Task: estimate the MACE-MPA-0 (machine-learned potential) result for PtCuIrNb in Pmmm.
Answer: volume 14.8 Å³ per atom

Task: estimate the r²SCAN result for CuNaC$_2$ in P4/mmm (uniaxially strained by +1% along [100]).
Answer: lattice constant c 4.913 Å, density 2.674 g/cm³, mean distance to the nearest neighbour 1.760 Å, shortest distance from C to its first shell of neighbours 1.245 Å, longest distance from C to its first shell of neighbours 1.245 Å and mean transverse strain -0.159 %
Measurements on unstrained CuNaC2 (P4/mmm) find c = 4.96 Å (X-ray powder diffraction).

Task: estimate the HSE result for Al$_3$PtLa in I4mm.
Answer: formation energy -0.98 eV per atom

Q: What does HSE give for V$_2$WC$_2$Si in P6$_3$/mmc?
A: The density of states within about 0.4 eV of the Fermi level is 0.556 states/eV per atom, the shear modulus (Hill average) is 124.7 GPa, the Young's modulus (Hill average) is 322.8 GPa, the elastic constant C11 is 424.4 GPa, the elastic constant C12 is 187.7 GPa and the elastic constant C13 is 208.1 GPa.

Q: What does GGA-PBEsol give for Sc$_2$LaSi$_3$ in P4/mmm (remark: without LO-TO splitting)?
A: The highest zone-center phonon is 276 cm⁻¹.

Q: What does r2SCAN+rVV10 give for RhCoIr$_2$Ba$_2$B$_4$ in C222?
A: The density of states within about 0.4 eV of the Fermi level is 0.287 states/eV per atom and the energy of mixing from BaIrRhB2 and BaIrCoB2 in the I-4m2 structure is 4.002 meV/atom.

Q: What does PET-OMAD-S (machine-learned potential) give for MoHfTiC$_3$ in Imm2?
A: The volume is 10.7 Å³ per atom.

Task: estimate the DFT-LDA result for CuNiTe in F$\bar{4}$3m (biaxially strained by -3% in the (001) plane, cell otherwise fixed).
Answer: lowest optical phonon at the zone centre (negative if imaginary) 141.1 cm⁻¹

Q: What does HSE06+D3 give for ZrS$_2$ in P6$_3$mc (uniaxially strained by +2% along [11$\bar{2}$0])?
A: The computed band gap is 1.91 eV.
Experimentally, unstrained ZrS2 (C6, P-3m1) has a band gap of 1.68 eV (indirect).

Task: estimate the MS2 result for CaRb$_2$ClI$_3$ in Immm.
Answer: computed band gap 4.60 eV

Task: estimate the MACE-MPA-0+D3(BJ) (machine-learned potential) result for SnInAgTe$_4$ in I$\bar{4}$.
Answer: bulk modulus 29 GPa

Task: estimate the DFT-LDA result for AlZnNiZr in P$\bar{3}$m1 (keeping the ZrNiAuAl lattice).
Answer: density of states within about 0.2 eV of the Fermi level 0.539 states/eV per atom

Task: estimate the GGA-PBEsol result for GeS$_2$ in I$\bar{4}$2d (uniaxially strained by -1.2% along [110]).
Answer: lowest optical phonon at the zone centre (negative if imaginary) 88.55 cm⁻¹

Task: estimate the HSE result for In$_3$Ru$_6$TaZr$_2$ in Cmmm.
Answer: formation energy -0.58 eV per atom

Q: What does GGA-PBEsol give for In$_2$Zn$_2$Ag$_2$TeSe$_5$ in P1 (remark: without LO-TO splitting)?
A: The highest zone-center phonon is 226 cm⁻¹.

Task: estimate the r2SCAN+D3(BJ)-ATM result for Al$_4$CO$_4$ in Cmc2$_1$ (ε = +2% along [010], all other strain components zero) (remark: without LO-TO splitting).
Answer: highest zone-center phonon 908 cm⁻¹

Q: What does HISS give for Heusler InPd$_2$Mg (keeping the TiPd$_2$In lattice)?
A: The computed band gap is 0.00 eV.

Q: What does GGA-PBEsol give for RuTaAs in F$\bar{4}$3m?
A: The elastic constant C44 is 83.86 GPa, the Poisson's ratio (Hill average) is 0.346, the longitudinal speed of sound in a polycrystal is 5.134 km/s, the transverse speed of sound in a polycrystal is 2.488 km/s and the elastic Debye temperature is 322.6 K.

Q: What does PET-MAD-S 1.6+D3(BJ) (machine-learned potential) give for SbS$_2$ in C2/m?
A: The highest zone-centre vibration of the computed cell is 466.6 cm⁻¹.

Q: What does r²SCAN give for In$_4$Ni in Pm$\bar{3}$m?
A: The density is 7.059 g/cm³, the mean distance to the nearest neighbour is 2.684 Å, the lattice constant a is 4.958 Å and the mean distance from the Ni site to its 6 nearest neighbours is 2.479 Å.

Q: What does GGA-PBEsol give for Zn$_2$Cd$_2$BeSe$_5$ in Imm2 (remark: doubtful)?
A: The static dielectric constant is 10.5.

Task: estimate the r²SCAN result for Al$_3$GaInN$_5$ in R3m ((0001)-plane biaxial strain: -1.5%).
Answer: computed smallest direct gap 1.599 eV

Task: estimate the PET-OMAD-S (machine-learned potential) result for In2GaAlSb4 in #156.
Answer: shear modulus (Hill average) 21.91 GPa, Young's modulus (Hill average) 56.51 GPa, elastic constant C11 74.35 GPa, elastic constant C12 32.17 GPa, elastic constant C13 25.31 GPa and elastic constant C33 88.77 GPa

Q: What does rVV10 give for HBiS2 in C2/m?
A: The formation energy is -0.35 eV per atom.